When methane [I-43m] is calculated with PET-OMat-S+D3(BJ) (machine-learned potential), the volume is 9.4 A^3/atom.

We ran HSE06 hybrid DFT on Zr2AgAs4 [P-4m2] and found that its volume is 19.8 A^3/atom.

We ran DFT (PBEsol) on Ru2GeSb [Pmc21] and found that its volume is 16.3 A^3/atom.

When PtSnS4 [C2/m] is calculated with PET-OMAD-S+D3(BJ) (machine-learned potential), the volume is 19.1 A^3/atom.

We ran BEEF-vdW on AgSn5 [Cmmm] (remark: doubtful: it relaxed to a cell whose proportions differ from the given one's by over 8%) and found that its volume is 27.1 A^3/atom.

When Sn3Ge2SiN8 [R3m] (at a pressure of 3 GPa) is calculated with r2SCAN meta-GGA, the volume is 11.1 A^3/atom.

We ran r2SCAN meta-GGA on InSn3C3N [Pm] and found that its volume is 15.9 A^3/atom.

We ran HSE06 hybrid DFT on TiRhAl2 [I4/mmm] (at a pressure of 4.5 GPa) and found that its volume is 14.1 A^3/atom.

We ran r²SCAN+SOC on ZrNi5 [Cmmm] (+1.6% uniaxial deformation along [010]) and found that its volume is 12.1 A^3/atom.

In the lab, HgTl (Pm-3m) shows a volume of 25.64 Å³/atom (diffraction). When HgTl [Pm-3m] is calculated with DFT-LDA, the volume is 24.9 A^3/atom.

When NbRu3 [I4/mmm] is calculated with optB88-vdW, the volume is 15.0 A^3/atom.

We ran vdW-DF2 on LaPd4In2 [I4/mmm] and found that its volume is 21.8 A^3/atom.

We ran DFT (PBEsol) on Cu2CdSnTe4 [I-42m] (+0.75% uniaxial deformation along [100]) and found that its volume is 29.5 A^3/atom.

When Rh2Sn3Pb [Fmm2] (at 3 GPa) is calculated with r2SCAN meta-GGA, the volume is 19.8 A^3/atom.

When AuZn5 [P-62m] is calculated with PET-OMat-S (machine-learned potential), the volume is 15.3 A^3/atom.

We ran rVV10 on TaMoSe2Te2 [P3m1] (-0.8% (0001) biaxial strain) and found that its volume is 24.5 A^3/atom.

When RbKCd2As2 [P-3m1] is calculated with PET-OMAD-S (machine-learned potential), the volume is 30.5 A^3/atom.

When TaFeCoSi [F-43m] is calculated with HISS, the volume is 12.3 A^3/atom.

Experiment gives unstrained In6WO12 (R-3) a volume of 12.19 Å³/atom (diffraction). When In6WO12 [R-3] (+1.5% (0001) biaxial strain) is calculated with PET-OMAD-S+D3(BJ) (machine-learned potential), the volume is 12.4 A^3/atom.

We ran optB88-vdW on Cs2KRbCa4Sb4 [I4mm] and found that its volume is 41.7 A^3/atom.

When CaSn2Se3 [I4/mmm] is calculated with optB88-vdW, the volume is 27.4 A^3/atom.

We ran HISS on SrPtSn3 [Fmm2] and found that its volume is 25.8 A^3/atom.

When Y2ScCu2AgO6 [C2] is calculated with r2SCAN meta-GGA, the volume is 14.8 A^3/atom.

When Cs2SrCdCl6 [Fm-3m] is calculated with PET-OMAD-S (machine-learned potential), the volume is 31.5 A^3/atom.

When Nb4Se7S [P3m1] is calculated with rVV10, the volume is 22.4 A^3/atom.

When InGaAlAs3 [Cm] is calculated with HSE06 hybrid DFT, the volume is 24.6 A^3/atom.

Experiment gives unstrained V2B3 (Cmcm) a volume of 8.41 Å³/atom (diffraction). When V2B3 [Cmcm] (+1% biaxial strain in the (001) plane) is calculated with r2SCAN meta-GGA, the volume is 8.4 A^3/atom.

We ran HSE12s on Nb4AsP3 [C2] and found that its volume is 16.0 A^3/atom.

We ran vdW-DF3-opt1 on VCoGe [P6_3/mmc] and found that its volume is 12.1 A^3/atom.

We ran HSE06 hybrid DFT on Na2HgSiS4 [I-42m] (-3% uniaxial strain along [110]) and found that its volume is 24.0 A^3/atom.

We ran DFT (PBEsol) on Ag2CuTaTe4 [P-42m] (at a pressure of 1.5 GPa) and found that its volume is 27.6 A^3/atom.

We ran DFT-LDA on chalcopyrite magnesium silicon arsenide [I-42d] (-2% (110) biaxial strain) and found that its volume is 22.3 A^3/atom.